1. Ta2W3N5 [Amm2]: MGGAC average DOS within approximately ±0.2 eV of the Fermi level 0.376 states/eV per atom
2. tantala [I4/mmm, tetragonal]: PBEsol electron band mass 0.51 m0
3. SrV10O15 [Cmce, orthorhombic], [010] axis strained uniaxially by +2%: r2SCAN (remark: doubtful) net magnetic moment μ 0.20 Bohr magnetons per atom
4. C2N2Te3 [Pnma, orthorhombic]: HSE06+D3(BJ) calculated direct band gap 2.345 eV
5. NaAgBaMnV2O8 [P3m1, trigonal]: HSE06 net magnetic moment μ 0.36 Bohr magnetons per atom
6. SnSeO [P31]: LDA calculated band gap Eg 0.96 eV
7. Zr6RuRh [I4/mmm]: r2SCAN bulk modulus 122 GPa
8. MnCrF5 [C2/c, monoclinic]: TPSS maximum spin magnetic moment on a single atom 4.599 μ_B
9. Pd2Ni2GeSi [P4mm, tetragonal]: PET-OMat-S (machine-learned potential) lowest optical phonon frequency at Γ (imaginary shown as negative) 108.0 1/cm
10. sodium chromium disulfide [P-3m1, trigonal]: revTPSS net magnetic moment μ 0.75 Bohr magnetons per atom
11. L12 PtCu3: PET-MAD-S 1.6 (machine-learned potential) average volume per atom 12.5 Å^3/atom
12. C6H2F4O2 [P2_1/c, monoclinic]: PET-MAD-S 1.6+D3(BJ) (machine-learned potential) lowest optical phonon frequency at Γ (imaginary shown as negative) 35.21 1/cm
13. C24H56BiI9N4 [P-1, triclinic], [010] axis strained uniaxially by -1.5%: PBEsol strain energy Es 0.028 meV per atom, σ_uniaxial (tensile > 0) -0.113 GPa
14. C14H10Sb4 [P-1]: rVV10 (remark: doubtful: the k-mesh, or the interpolation on it, may be too coarse) average volume per atom 13.0 Å^3/atom
15. molybdenum diselenide [P2_1/m, monoclinic], biaxially strained by -3.6% in the (001) plane: LDA average DOS within approximately ±0.2 eV of the Fermi level 0.295 states/eV per atom
16. NiNbGe2 [P4/nmm, tetragonal], alternating spin-up and spin-down (100) planes: r2SCAN (remark: doubtful: the average over energy may be far from the value at the Fermi level itself, and can even change the other way) average DOS within approximately ±0.4 eV of the Fermi level 0.586 states/eV per atom
17. PbPd6Bi [Amm2, orthorhombic]: HSE06 (remark: doubtful: it includes the strain energy of another functional's geometry) total-energy difference E − E(ordered P4/mmm) -1.127 meV per atom
18. Be2SbN3 [Cmc21]: PET-OMat-S (machine-learned potential) (remark: without LO-TO splitting) highest optical phonon frequency at Γ 748 1/cm
19. LuBiO4 [P2_1/c, monoclinic], [001] axis strained uniaxially by +0.5%: r2SCAN average volume per atom 13.1 Å^3/atom
20. Ba2GdSbO6 [Fm-3m]: HSE06 calculated band gap Eg 5.64 eV; vs measured: band gap = 4.46 eV (UV-Vis reflectance)
21. C9H5N [P-1, triclinic], biaxially strained by -0.75% in the (001) plane: r2SCAN+D3(BJ) hole effective mass (harmonic mean over directions) 3.750 m0, strain energy Es 0.076 meV per atom, half-trace of the in-plane stress tensor (compression negative) -0.138 GPa
22. Ta2NbW5 [Amm2, orthorhombic]: PET-OMAD-S (machine-learned potential) G_VRH 82.13 GPa, VRH-averaged elastic modulus E 221.6 GPa, highest Γ-point phonon frequency of the simulation cell 236.8 1/cm, total-energy difference E − E(ordered I4/mmm) 1.282 meV per atom, Poisson's ratio (Voigt–Reuss–Hill average) 0.349, polycrystalline longitudinal sound velocity 4.502 km/s
23. IrSi2 [Fm-3m, cubic]: WC average volume per atom 15.4 Å^3/atom
24. NaBaLaBr6 [P3, trigonal]: TASK calculated direct band gap 4.053 eV